Y3PSbAs (Pmmn), 2 + 2 superlattice by HSE06 => calculated band gap Eg 0.00 eV
BiHfTe, 2D sheet, 2L, θ = 180°, Te atop Hf by LDA => calculated band gap Eg 0.00 eV
D022 Al3Nb (I4/mmm) by MS-PBEl => calculated band gap Eg 0.00 eV; vs measured: Al3Nb (phase not stated): band gap 0 eV (metallic, no gap)
InBiV2O8 (I-4), 1 + 1 superlattice by HSE06 => calculated band gap Eg 2.73 eV
trigonal Ag2Y2SiGe (P-3m1), superlattice, 2/2 stacking by PBEsol => calculated band gap Eg 0.00 eV
fergusonite NbLuO4 by DD-RSH-CAM => calculated band gap Eg 6.39 eV
tetragonal InCo2Mg (P4/mmm) by WC => calculated band gap Eg 0.00 eV
tetragonal InCuBr4 (I-4) by evGW0@r2SCAN => calculated band gap Eg 3.03 eV
rhombohedral Pt2SrGe (R-3m) by r2SCAN => calculated band gap Eg 0.00 eV
wurtzite-derived Mg2SbN3 by r2SCAN => calculated band gap Eg 1.96 eV
Au6CuPdIn2 (P3m1), 1 + 1 superlattice by HSE06 => calculated band gap Eg 0.00 eV
monoclinic GaIn3Te2S2 (Pm) by HSE06 => calculated band gap Eg 1.44 eV
tetragonal BaCsSb (P4/nmm) by DD-r2SCANH => calculated band gap Eg 2.02 eV
A15 PtTi3 by HSE06 => calculated band gap Eg 0.00 eV; vs measured: band gap 0 eV (a metal, no gap)
C11b AlCr2 by HSE06 => calculated band gap Eg 0.00 eV
hexagonal BiSc (P63/mmc) by HSE06 => calculated band gap Eg 0.00 eV